Computed values

Q: What does r2SCAN+rVV10 give for Tl₄CuInTe₄ (I222)?
A: The magnetic moment is 0.0 μB/atom.

Task: estimate the r²SCAN result for Na₃Ag₂Au₇ (R3̄m).
Answer: enthalpy of formation -0.3 eV/atom

Task: estimate the r2SCAN+rVV10 result for Fe₄Se₃Br₂ (P4).
Answer: maximum atomic magnetic moment μ_max 3.22 μB, magnetic polarization J 0.00 T and lowest energy among non-FM spin configurations, referenced to FM -188 meV per magnetic atom

Q: What does r²SCAN give for CuPdF₆ (R3̄)?
A: The maximum atomic magnetic moment μ_max is 0.79 μB and the magnetic polarization J is 0.00 T.

Task: estimate the r2SCAN+U result for Cs₄Fe₃I₅O₂₄ (P2/m).
Answer: ρ 5.31 g/cm^3, energy relative to competing phases 55 meV atom⁻¹ and D(E_F) 0.06 per eV per atom

Task: estimate the r2SCAN+rVV10 result for RbScBr₃ (P6₃/mmc).
Answer: ρ 3.98 g/cm^3, energy relative to competing phases 9 meV atom⁻¹, cohesive energy per atom 3.78 eV/atom and D(E_F) 0.13 per eV per atom

Q: What does r²SCAN give for TaNbC2 (I41/amd)?
A: The ε_d of occupied Ta states is -5.10 eV.

Q: What does r²SCAN give for LaMn₄As₁₂ (Im3̄) (no spin)?
A: The cell volume per atom is 17 Å³/atom.

Q: What does r2SCAN+rVV10 give for Ag2NiCl6 (C2/m)?
A: The maximum atomic magnetic moment μ_max is 1.60 μB, the magnetic polarization J is 0.00 T and the lowest energy among non-FM spin configurations, referenced to FM is -10 meV per magnetic atom.

Q: What does r²SCAN give for BaMgF₄ (P6̄2m)?
A: The computed energy gap is 6.5 eV.
As measured, BaMgF4 (Cmc21) has an optical gap of 9.5 eV (absorption onset from transmission and excitation spectra).

Q: What does DD-RSH-CAM with spin-orbit coupling give for K₆BiH₂I (Fm3̄m)?
A: The offset of the lowest direct gap above the band gap calculated with DD-RSH-CAM is 0.00 eV.

Task: estimate the r2SCAN+U result for Fe3Cr3O8 (C2/m).
Answer: maximum atomic magnetic moment μ_max 3.99 μB, magnetic polarization J 0.00 T and lowest energy among non-FM spin configurations, referenced to FM -58 meV per magnetic atom

Task: estimate the r²SCAN result for LaRh₃Ir₂ (P6/mmm) (no spin).
Answer: cell volume per atom 18 Å³/atom

Q: What does rev-vdW-DF2 give for DySI (Pmmn)?
A: The cell volume per atom is 34 Å³/atom.

Task: estimate the r²SCAN result for Co₂Mn₂O₃S (C2).
Answer: magnetic moment 0.5 μB/atom

Q: What does HSE06 give for Ca₂HgAs₂ (Cmc2₁)?
A: The enthalpy of formation is -1.0 eV/atom.

Q: What does r2SCAN+rVV10 give for (ClO₂F)(ClF) (P1)?
A: The magnetic moment is 0.0 μB/atom.

Q: What does PBE give for LiBa₂IrGe₂ (P2₁)?
A: The cell volume per atom is 28 Å³/atom.

Q: What does rev-vdW-DF2 give for PdSeS (P2₁2₁2₁)?
A: The cell volume per atom is 20 Å³/atom.

Q: What does PBE give for Na2LiPt3 (R-3m)?
A: The magnetic moment is 0.0 μB/atom.

Q: What does HSE06 give for irarsite (IrAsS) (P2₁3)?
A: The computed energy gap is 2.5 eV.

Task: estimate the r2SCAN+D4 result for SbAsCl₅F₃ (P1̄).
Answer: magnetic moment 0.0 μB/atom

Task: estimate the PBE result for NaCr₃O₈ (C2/m).
Answer: magnetic moment 0.0 μB/atom

Q: What does HSE06 give for Sr2GeWO6 (R3)?
A: The computed E_g (direct) is 3.07 eV.